Calculated properties

rhombohedral K₂Sn₂O₃ [R3̄m] by HSE06 → calculated Eg 1.6 eV
Ag1 Au2 Cu1 Si2 Te8 Zn2 [P1] by HSE06 → calculated Eg 1.2 eV
Ag2 B2 La1 Na1 O6 [P2₁/c] by HSE06 → calculated Eg 3.5 eV
L12 triiron aluminide by r2SCAN → calculated Eg 0.0 eV; vs lab value: Fe3Al (Fm-3m): band gap = 0 eV (metallic, no gap)
wurtzite beryllium monosulfide [P6₃mc] by HSE06 → calculated Eg 4.7 eV; vs lab value: BeS (F-43m): band gap = 5.5 eV
Al1 As2 Ga3 Sb2 [P4̄m2] by HSE06 → calculated Eg 1.0 eV
Fe1 O8 V3 [Amm2] by r2SCAN+U → calculated Eg 1.0 eV
Al1 Lu1 O6 Te1 [P312] by HSE06 → calculated Eg 5.3 eV
Ba1 Ca1 Cu4 O8 [Cmmm] by r2SCAN → calculated Eg 0.8 eV
Al1 Tb3 [Pm3̄m] by PBEsol (remark: 4f levels left out) → calculated Eg 0.0 eV
Co1 Os1 Re3 [Cmcm] by HSE06 → calculated Eg 0.0 eV
K3CuO2 [P41212] by r2SCAN+U → calculated Eg 2.4 eV
Ge1 Mg4 Te5 [R3̄m] by HSE06 → calculated Eg 1.1 eV
PbC₂NH₈I₂Br [P1] by optB86b-vdW → calculated Eg 2.0 eV
La2FeRhO6 [P21/c] by r2SCAN → calculated Eg 1.2 eV
K1 Lu1 Pt2 [R3̄m] by HSE06 → calculated Eg 0.0 eV
Gd1 In1 O6 W1 [Pna2₁] by HSE06 → calculated Eg 4.4 eV
alpha-sodium vanadium trioxide by DD-r2SCANH → calculated Eg 6.5 eV; vs lab value: band gap = 3.1 eV (powder, 295 K, diffuse reflectance)
La1 O11 Sr2 Ta3 [Pn3̄] by PBE0 → calculated Eg 2.7 eV
MgGaTeI2 [R3m] by r2SCAN+rVV10 → calculated Eg 1.5 eV
As1 S1 Sb1 Te2 [P3m1] by HSE06 with spin-orbit coupling → calculated Eg 0.5 eV
Ag3 As4 Cs1 Hg2 Se12 Sn1 [C2] by HSE06 → calculated Eg 1.8 eV
As1 Os1 Ta1 [Pnma] by r2SCAN+rVV10 → calculated Eg 0.0 eV
LiY2AlB8 [Amm2] by r2SCAN → calculated Eg 0.0 eV